CdZnS₂ (Pm) by PBE0@PBE → calculated smallest direct gap 3.168 eV
TaGe (Fm3̄m) by optB86b-vdW → density of states within about 0.2 eV of the Fermi level 0.622 states/eV per atom, shear modulus (Hill average) 62.26 GPa, Young's modulus (Hill average) 165.0 GPa, elastic constant C11 384.9 GPa, elastic constant C12 43.92 GPa, elastic constant C44 26.70 GPa
GeSi₃ (P4̄m2), under biaxial strain of +2.4% in the (100) plane by PET-OMAD-S (machine-learned potential) → lowest optical phonon at the zone centre (negative if imaginary) 122.3 cm⁻¹
BaAg2O2 (I41/amd), -0.5% biaxial strain in the (110) plane by PET-OMat-S (machine-learned potential) → energy relative to the unstrained cell 0.351 meV/atom, mean in-plane stress, positive in tension -0.585 GPa
LiAgTa₂O₆ (R32), under biaxial strain of -1.5% in the (0001) plane by DFT (PBEsol) → lattice constant a 5.269 Å, lattice constant c 13.98 Å, density 8.487 g/cm³, mean distance to the nearest neighbour 2.012 Å, shortest distance from Ag to its first shell of neighbours 2.239 Å, longest distance from Ag to its first shell of neighbours 2.239 Å
MoAs₂ (C2/m), +1.8% [001]/[010] shear strain by r2SCAN meta-GGA → mean distance to the nearest neighbour 2.541 Å, shortest distance from As to its first shell of neighbours 2.439 Å, longest distance from As to its first shell of neighbours 2.954 Å
SnGe2STe2 (Cm), +2% uniaxial strain along [010], other dimensions held by HSE06@PBE → calculated band gap 0.85 eV
Al₂PSb (P3m1) by r2SCAN meta-GGA → volume 24.7 Å³/atom
GaP by DFT-LDA → calculated band gap 1.44 eV [experimental value: band gap = 2.26 eV (300 K)]
Al5PAs4 (Cm) by MACE-MPA-0 (machine-learned potential) → shear modulus (Hill average) 36.67 GPa, Young's modulus (Hill average) 96.44 GPa, Poisson's ratio (Hill average) 0.315, Vickers hardness (empirical estimate) 5.537 GPa, longitudinal speed of sound in a polycrystal 6.329 km/s, transverse speed of sound in a polycrystal 3.289 km/s
MgCdF4 (Cmmm), -0.5% biaxial strain in the (001) plane by DFT (PBE) → calculated smallest direct gap 4.392 eV
Zr₃GeO₈ (I4̄2m), +1% strain applied along the [110] axis by rigid-ion Morse (force field) → volume 11.1 Å³/atom [experimental value: unstrained Zr3GeO8 (I-42m): volume = 10.91 Å³/atom (diffraction)]
M-type LuTaO₄ (C2/c) by r2SCAN meta-GGA → formation energy -3.55 eV/atom
GeSiO₄ (P4̄2₁m) by DFT (PBE) → volume 8.9 Å³/atom
In2AlSbAs2 (I-4m2) by PET-OMat-S (machine-learned potential) → lowest optical phonon at the zone centre (negative if imaginary) 42.23 cm⁻¹
In₂Te₃, two-dimensional crystal, biaxial in-plane strain ε = +2.25% by revPBE (remark: doubtful) → density of states within about 0.2 eV of the Fermi level 0.361 states/eV per atom